Crystal  Space group  System  Method  Calculated VBM–CBM gap [eV]  measured
post-perovskite magnesium metagermanate  -  -  HSE06  4.8  MgGeO3 (Pbca): optical gap = 5.68 eV (polycrystal, 295 K, diffuse reflectance)
orthorhombic Co-Ru-Al compound Co5RuAl6  Cmmm  -  vdW-DF3-opt1  0.0  -
La2Pd2Au3  C2/m  -  vdW-DF-cx  0.0  -
hexagonal Br1 Cs1 F2  P63/mmc  with the lattice vectors of CsIF2  HSE06  4.8  -
monoclinic Hf2 Ni2 Si6 Ti1 W1  Cm  -  HSE06  0.0  -
monoclinic Co-Pd-Ni compound Co3PdNi4  C2/m  -  MGGAC  0.0  -
monoclinic Ni1 Sb1 Se4  C2/m  under an applied pressure of 1 GPa  rVV10  0.0  -
CsSe3  P-1  on the lattice of CsS3  vdW-DF2  0.5  -
cubic magnesium titanium oxide (MgTi2O4)  Fd-3m  (111) biaxial strain, ε∥ = -3.6%, ε⊥ = 0  PBEsol  0.0  -
cubic potassium iron oxide (KFeO3)  Pm-3m  magnetic ordering: UUD  LDA  0.0  -
monoclinic Al5 As5 In1 Sb1  Cm  -  HSE06  1.7  -
tetragonal W-Al compound WAl8  I4/mmm  -  optB86b-vdW  0.0  -
tetragonal V-Mn compound VMn2  I4/mmm  -  LDA+SOC  0.0  -
ZnTaNi2  P4/mmm  on the lattice of MgTaNi2  r2SCAN  0.0  -
ZrSi7C3Ge5  R3m  -  HSE06  0.0  -
cubic Cr-Ir compound CrIr3  Pm-3m  sheared by +2.25% between the [110] and [001] axes  PBEsol+DMFT  0.0  -